At the HSE06 level, the zinc-blende CdTe (110) surface (F-43m) (slab thickness = 9.4 Å) shows a conduction band minimum below the vacuum level of 3.7 eV. When CdTe (F-43m) is measured, the electron affinity is 4.28 eV (p-type).

At the HSE06@PBE level, the (10-10) surface of Zn2SSe (P63mc) (6.8 Å film) shows a conduction band minimum below the vacuum level of 3.6 eV.

According to rev-vdW-DF2, a sheet of SnGeS2 (Pmc21) (1 layer) (remark: doubtful) has a conduction band minimum below the vacuum level of 3.7 eV.

According to PBE, the ordered Ga0.5Al0.5N (11-20) surface (P3m1) (slab thickness = 7.9 Å) has a conduction band minimum below the vacuum level of 3.6 eV.

According to optB88-vdW, the (001) surface of rock-salt PbSe (Fm-3m) (12.4 Å film) has a conduction band minimum below the vacuum level of 3.6 eV. Experiment gives PbSe (Fm-3m) an electron affinity of 4.2 eV.

According to PBE0@PBE, the ordered Mg0.5Zn0.5O (110) surface (P4/mmm) (slab thickness = 4.3 Å) has a conduction band minimum below the vacuum level of 2.8 eV.

According to HSE06, a sheet of GeBiSbTe4 (R3m) (2 layers) (remark: doubtful) has a conduction band minimum below the vacuum level of 4.1 eV.

According to PBEsol, the RbBSe3 (010) surface (P21/c) (slab thickness = 12.3 Å) has a conduction band minimum below the vacuum level of 2.1 eV.

At the PBE+D3(BJ) level, an ultrathin sheet of ZrSn2S6 (C2/m) (1 layer thick) shows a conduction band minimum below the vacuum level of 5.6 eV.

At the HSE06@PBE level, the ordered Sn0.25Si0.75 (11-20) surface (R3m) (6.0-Å-thick slab passivated with hydrogen) shows a conduction band minimum below the vacuum level of 3.1 eV.

According to HSE06@PBE, the InGaAlP3 (11-20) surface (P3m1) (slab thickness = 4.0 Å) has a conduction band minimum below the vacuum level of 3.4 eV.

At the PBE level, the monoclinic GaAlO3 (100) surface (slab thickness = 17.3 Å) shows a conduction band minimum below the vacuum level of 3.3 eV.

At the PBEsol level, the MgTiO3 (001) surface (C2/m) (slab thickness = 19.1 Å) shows a conduction band minimum below the vacuum level of 3.6 eV.

According to LDA, an ultrathin sheet of 3R-MoS2 (R3m) (number of layers: 3) (remark: doubtful) has a conduction band minimum below the vacuum level of 4.6 eV. As measured, MoS2 (P63/mmc) has an electron affinity of 4 eV.

According to r2SCAN, an ultrathin sheet of SnPtS2Se2 (C2/m) (1 layer thick) has a conduction band minimum below the vacuum level of 4.8 eV.

According to PBEsol, the ordered Ge0.25Si0.75 (11-20) surface (R3m) (5.8-Å-thick slab passivated with hydrogen) has a conduction band minimum below the vacuum level of 3.4 eV.

At the PBEsol+D3(BJ) level, the BaH2 (001) surface (Pnma) (slab thickness = 11.6 Å) shows a conduction band minimum below the vacuum level of 1.2 eV.

According to PBE, the (010) surface of SnSi2 (Imm2) (12.4 Å film, hydrogen-capped) has a conduction band minimum below the vacuum level of 3.9 eV.

According to HSE06, a sheet of InSb3Se4TeS (remark: doubtful) has a conduction band minimum below the vacuum level of 4.5 eV.

At the PBE+D3(BJ) level, an ultrathin sheet of GaS (P63mc) (number of layers: 2) shows a conduction band minimum below the vacuum level of 3.9 eV.

According to r²SCAN+rVV10, an ultrathin sheet of CdCl2 (P-4m2) (1 layer thick) has a conduction band minimum below the vacuum level of 4.0 eV.

At the LDA level, the HfO2 (001) surface (Pbca) (slab thickness = 15.3 Å) shows a conduction band minimum below the vacuum level of 4.1 eV. In the lab, HfO2 (phase not stated) shows an electron affinity of 2.7 eV.

At the LDA level, an ultrathin sheet of MnBi2Te4 (R-3m) (number of layers: 2) shows a conduction band minimum below the vacuum level of 4.2 eV.

According to HSEsol, the ordered Al0.75In0.25As0.25Sb0.75 (11-20) surface (R3m) (slab thickness = 13.0 Å) has a conduction band minimum below the vacuum level of 4.3 eV.

At the LDA level, an ultrathin sheet of ordered GaTe0.5Se0.5 (R3m) (number of layers: 3) (remark: doubtful) shows a conduction band minimum below the vacuum level of 4.2 eV.

At the HSEsol level, the (110) surface of zinc-blende ZnSe (F-43m) (10.0 Å film) shows a conduction band minimum below the vacuum level of 3.5 eV. Measurements on it find an electron affinity of 4.12 eV ((110) face, photoemission ionisation energy minus band gap).

According to PBE, the ordered InSe0.5S0.5 (100) surface (Pmn21) (slab thickness = 8.2 Å) has a conduction band minimum below the vacuum level of 4.4 eV.

According to PBE, the ordered Ga0.2Al0.8As (100) surface (Imm2) (slab thickness = 8.1 Å) (remark: doubtful: the k-points may have missed a band edge, or a crossing of bands) has a conduction band minimum below the vacuum level of 4.1 eV.

At the HSEsol level, the ordered HgS0.5Se0.5 (11-20) surface (P3m1) (slab thickness = 8.7 Å) shows a conduction band minimum below the vacuum level of 4.7 eV.

At the HSE06@PBE level, the (110) surface of HfSiO4 (I41/amd) (7.0 Å film) shows a conduction band minimum below the vacuum level of 3.2 eV.

According to LAK, a sheet of PbC2O4 (P-1) (1 layer) has a conduction band minimum below the vacuum level of 2.6 eV.

At the HSE06@PBE level, the zinc-blende GaAs (110) surface (F-43m) (slab thickness = 8.0 Å) shows a conduction band minimum below the vacuum level of 3.7 eV. Measurements on it find an electron affinity of 4.07 eV (single crystal, (110) face, photoelectric threshold minus gap).